HSE06@PBE run on CdCl2 in R-3m, sheet, 4 layers finished: computed band gap = 4.9 eV; vs expt.: bulk CdCl2 (R-3m): band gap = 6.4 eV (single crystal, near-normal-incidence reflectance)
rSCAN run on orthorhombic Sn₃Se₂Te in #71, neutral Se-on-Te antisite (Se_{Te}), 30-atom supercell, referenced to the pure elements (remark: doubtful: it includes the strain energy of another functional's geometry) finished: formation energy = -0.4 eV
PBE+D3(BJ) run on Se in C2 finished: lattice constant a = 7.042 Å, lattice constant b = 4.070 Å, lattice constant c = 5.128 Å, density = 5.354 g/cm³, mean distance to the nearest neighbour = 2.441 Å, mean distance from Se to its 2 nearest neighbours = 2.441 Å; vs expt.: Se (phase not stated): density = 4.79 g/cm³ (one of several solid forms)
RPBE run on orthorhombic Ti₂GeSi₃ in #20, As-on-Ge substitution (As_{Ge}), substituted fraction x = 1/4 finished: density of states within about 0.4 eV of the Fermi level = 0.321 states/eV per atom
PBEsol run on tetragonal AlIn₂As₃ in #119, neutral Al vacancy (V_{Al}), 30-atom supercell, referenced to the pure elements finished: formation energy = 3.7 eV
LDA run on (112̄0)-oriented trigonal LiBSe₂ surface in #156, 7.0 Å thick film finished: mean distance to the nearest neighbour = 2.065 Å, distance between the film's outermost nuclei = 6.603 Å, shortest distance between two atoms = 1.870 Å
GW (G0W0@PBE) run on rhombohedral NbTaLi₂O₆ in #146 finished: computed band gap = 5.1 eV
SevenNet-0+D3(BJ) (machine-learned potential) run on rhombohedral Zn₅Mg₂O₇ in #160, neutral Li interstitial (Liᵢ), 42-atom supercell, referenced to the pure elements finished: formation energy = -0.5 eV